Computed values

According to MEAM (force field), Co2MnFe (P4/mmm, tetragonal) has an atomic volume of 11.5 Å^3/atom.
According to SevenNet-0 (machine-learned potential), Zr2CrMnFe2 (C2/m) has an atomic volume of 14.6 Å^3/atom.
According to optPBE-vdW, PdPt2Cu (P4/mmm, tetragonal) has an atomic volume of 14.9 Å^3/atom.
As measured, CrSi2 (P6222) has a volume of 12.02 Å³/atom (diffraction). According to r2SCAN meta-GGA, C40 CrSi2 has an atomic volume of 11.6 Å^3/atom.
At the DFT (PBEsol) level, TaV2SiC4 (P3m1, trigonal) (+1% biaxial strain in the (10-10) plane) shows an atomic volume of 11.7 Å^3/atom.
According to PET-OMAD-S (machine-learned potential), GaB2N2P (I-4m2, tetragonal) has an atomic volume of 9.5 Å^3/atom.
According to DFT-LDA, RuIn2 (Fddd) (at 3 GPa) has an atomic volume of 17.2 Å^3/atom.
At the DFT (PBEsol) level, Ca2CuIn (P4/mmm, tetragonal) shows an atomic volume of 24.3 Å^3/atom.
At the DFT-LDA level, HfMnPdRh (F-43m) shows an atomic volume of 15.0 Å^3/atom.
At the PET-OMat-S (machine-learned potential) level, Pb5Sn3Se8 (R-3m, rhombohedral) shows an atomic volume of 29.2 Å^3/atom.
According to DFT-LDA, TiReSSe3 (P3m1, trigonal) has an atomic volume of 18.9 Å^3/atom.
According to r2SCAN meta-GGA, Li2BaGeSe2S2 (Fmm2) has an atomic volume of 24.2 Å^3/atom.